First-principles data

When Mg$_{4}$MnSe$_{2}$Te$_{3}$ (Imm2) is calculated with MACE-MPA-0 (machine-learned potential) (remark: not the ground state), the cell volume per atom is 31.0 Å³ per atom.

When Fr2Mn2Br5Cl (Amm2) is calculated with r2SCAN (remark: not the ground state), the cell volume per atom is 33.7 Å³ per atom.

We ran WC on Ba2PbF6 (Immm) and found that its cell volume per atom is 18.8 Å³ per atom.

When LiMg3La2Pd4 (C222) is calculated with r²SCAN+SOC, the cell volume per atom is 21.0 Å³ per atom.

When the thallium lanthanum fluoride TlLaF$_{4}$ (P4/mmm) is calculated with TM, the cell volume per atom is 18.1 Å³ per atom.

When intermetallic TaZnGaMg (I$\bar{4}$m2) is calculated with HSE06, the cell volume per atom is 16.5 Å³ per atom.

We ran r2SCAN on intermetallic RuRh$_{2}$ (I4/mmm) and found that its cell volume per atom is 13.6 Å³ per atom.

We ran HSE06 on PbMg4SeTe4 (I4/mmm) and found that its cell volume per atom is 26.8 Å³ per atom.

We ran SevenNet-0 (machine-learned potential) on MgZn4Te5 (R-3m) and found that its cell volume per atom is 24.6 Å³ per atom.

When the magnesium zinc sulfide MgZn$_{2}$S$_{3}$ (P$\bar{4}$m2) is calculated with BEEF-vdW, the cell volume per atom is 21.4 Å³ per atom.

We ran SCAN+rVV10 on HfZrO (P3m1) and found that its cell volume per atom is 15.4 Å³ per atom.

We ran PBEsol on the thallium tungsten oxide Tl$_{6}$WO$_{12}$ (R$\bar{3}$) and found that its cell volume per atom is 13.6 Å³ per atom.

When intermetallic SrCa$_{3}$Mg$_{6}$Ga$_{2}$ (R3m) is calculated with PBEsol, the cell volume per atom is 25.8 Å³ per atom.

When BaSrAg$_{4}$Ge$_{2}$Si$_{2}$ (Amm2) ((001) plane strained biaxially by +4.5%) is calculated with PBEsol, the cell volume per atom is 21.9 Å³ per atom.

We ran mBEEF on intermetallic MgHfZnGa (Pmmm) ((010) plane strained biaxially by +2.25%) and found that its cell volume per atom is 17.7 Å³ per atom.

We ran HSE06 on fluorite-type lanthanum dihydride (Fm$\bar{3}$m) ((110) plane strained biaxially by +2%) and found that its cell volume per atom is 15.5 Å³ per atom. Experiment gives unstrained LaH2 (Fm-3m) a volume of 15.17 Å³/atom (diffraction).

When V$_{2}$S$_{3}$ (vanadium(III) sulfide) (R$\bar{3}$c) (pressurized to 4 GPa) is calculated with N12, the cell volume per atom is 14.2 Å³ per atom.

When BaGaAlS4 (P4/nbm) is calculated with PET-OMat-S (machine-learned potential), the cell volume per atom is 26.8 Å³ per atom.

When BaRh2Si (R-3m) is calculated with SCAN+rVV10, the cell volume per atom is 20.9 Å³ per atom.

We ran MS2 on the sodium calcium antimonide NaCaSb (F$\bar{4}$3m) and found that its cell volume per atom is 33.2 Å³ per atom.

When BaSrLaNbO$_{6}$ (Cm) is calculated with r2SCAN, the cell volume per atom is 15.7 Å³ per atom.

We ran LAK on the hafnium palladium copper silicide HfPdCuSi$_{2}$ (I$\bar{4}$m2) and found that its cell volume per atom is 15.2 Å³ per atom.

When the cadmium mercury zinc sulfide CdHgZn$_{2}$S$_{4}$ (Cm) (-1.5% [010] uniaxial strain) is calculated with Stillinger-Weber (force field), the cell volume per atom is 22.1 Å³ per atom.

We ran r2SCAN on Ca2PdAu (Immm) and found that its cell volume per atom is 22.5 Å³ per atom.